{"formula": "Ge1 N4 Si2 (010)", "sg": "P2_1/m", "case": "4.4 Å film", "xc": "GGA-PBE", "E_vac − E_VBM [eV]": 5.79}
{"formula": "rutile (TiO2)", "case": "(100)-oriented surface, 11.5 Å film", "xc": "HSEsol", "E_vac − E_VBM [eV]": 8.74, "measured": "TiO2 (P42/mnm): ionisation energy = 8 eV ((110) face)"}
{"formula": "La1 Li1 Sb2 (100)", "sg": "P4/nmm", "case": "4.3 Å film", "xc": "vdW-DF-cx", "workfunction [eV]": 3.69}
{"formula": "SnAl2", "sg": "P6222", "case": "(0001) surface, 13.0 Å film", "xc": "r2SCAN+SOC", "workfunction [eV]": 4.04}
{"formula": "Co1 Mn2 Ni1 (110)", "sg": "P4/mmm", "case": "4.0 Å film", "xc": "GGA-PBEsol", "average nearest-neighbour interatomic distance [Å]": 2.377, "film thickness (nucleus to nucleus) [Å]": 2.100, "separation of the closest pair of atoms [Å]": 2.370}
{"formula": "Cd3 Se1 Te2", "sg": "C2", "case": "neutral V_Se, 24-atom cell, from the pure elements", "xc": "GGA-PBE", "remark": "doubtful: it includes the strain energy of another functional's geometry", "ΔEf [eV]": 1.63}
{"formula": "Ga4PAsSb2", "sg": "Cm", "case": "(010) surface, 6.2 Å film", "xc": "RPBE", "E_vac − E_VBM [eV]": 4.67}
{"formula": "InGaAsSb", "sg": "Pm", "xc": "GGA-PBEsol", "heat of formation [eV atom⁻¹]": -0.14}
{"formula": "W2Si3C5", "sg": "P3m1", "xc": "GGA-PBEsol", "cell parameter a [Å]": 3.084, "c [Å]": 13.72}
{"formula": "Cd2 Mn3 Te5 (11-20)", "sg": "R3m", "case": "6.8 Å film", "xc": "GGA-PBE", "remark": "not the ground state", "net magnetic moment μ [μ_B/atom]": 1.48}
{"formula": "KSr2AsI2", "sg": "P-6m2", "case": "(11-20) surface, 6.7 Å film", "xc": "GGA-PBEsol", "electron affinity χ [eV]": 2.43}
{"formula": "Cu2 Ge1 Te3 (100)", "sg": "Imm2", "case": "8.5 Å film", "xc": "r²SCAN", "remark": "doubtful: it includes the strain energy of another functional's geometry", "E_surf [J m-2]": 0.35}
{"formula": "CaF2-type CoSi2 (111)", "case": "6.1 Å film", "xc": "GGA-PBEsol", "average nearest-neighbour interatomic distance [Å]": 2.273, "film thickness (nucleus to nucleus) [Å]": 4.411, "separation of the closest pair of atoms [Å]": 2.267}
{"formula": "Zn3O2S", "sg": "Imm2", "case": "(100) surface, 6.9 Å film", "xc": "PBE+D3(BJ)", "E_vac − E_VBM [eV]": 6.04}
{"formula": "Ru3Pt", "sg": "Imm2", "case": "(100) surface, 4.1 Å film", "xc": "r²SCAN", "workfunction [eV]": 4.61}
{"formula": "MgCd", "sg": "P3m1", "xc": "GGA-PBE", "N(E) within ~0.4 eV of EF [states/eV per atom]": 0.383}
{"formula": "Al1 N1 (10-10)", "case": "16.2 Å film", "xc": "GGA-PBEsol", "electron affinity χ [eV]": 2.93, "measured": "Al1 N1 (P63mc): electron affinity = 1.9 eV"}
{"formula": "Fe3 Hf1 Mn3 Si6", "sg": "P2", "xc": "PET-OMat-S (machine-learned potential)", "remark": "not the ground state", "heat of formation [eV atom⁻¹]": -0.50}
{"formula": "Au1 Bi2 Pd1 Sn6 (001)", "sg": "P2", "case": "5.9 Å film", "xc": "r²SCAN", "calculated band gap [eV]": 0.00}
{"formula": "YPtBi", "sg": "F-43m", "case": "neutral Y vacancy, 24-atom cell, from the pure elements", "xc": "r2SCAN+rVV10", "remark": "doubtful", "ΔEf [eV]": 4.64}
{"formula": "Cl4 Th1 (110)", "sg": "I4_1/amd", "case": "17.9 Å film", "xc": "HSE03", "calculated band gap [eV]": 5.04}
{"formula": "Ge1 O7 Si1 Y2", "sg": "Cm", "xc": "vdW-DF-cx", "remark": "doubtful: it includes the strain energy of another functional's geometry", "mixing energy relative to Y2Si2O7 and Y2Ge2O7 in the C2/m structure [meV atom⁻¹]": 7.108}
{"formula": "In2Ga3AsN4", "sg": "P1", "case": "Be substituting for Ga (site 1 of 3), 1 in 9", "xc": "GGA-PBEsol", "remark": "doubtful: the moment doesn't fit the electron count, so bands are partly filled on this k-mesh", "total magnetic moment per cell [μB]": 0.887, "max. atomic spin moment ms [μB]": 0.141}
{"formula": "O3 Y2", "sg": "Pccn", "xc": "r²SCAN", "cell parameter a [Å]": 3.933, "length of lattice vector b [Å]": 12.24, "c [Å]": 6.113, "theoretical density [g cm⁻³]": 5.095, "average nearest-neighbour interatomic distance [Å]": 2.207, "separation of the closest pair of atoms [Å]": 2.197, "measured": "O3 Y2 (Ia-3): density = 5.01 g/cm³ (theoretical density)"}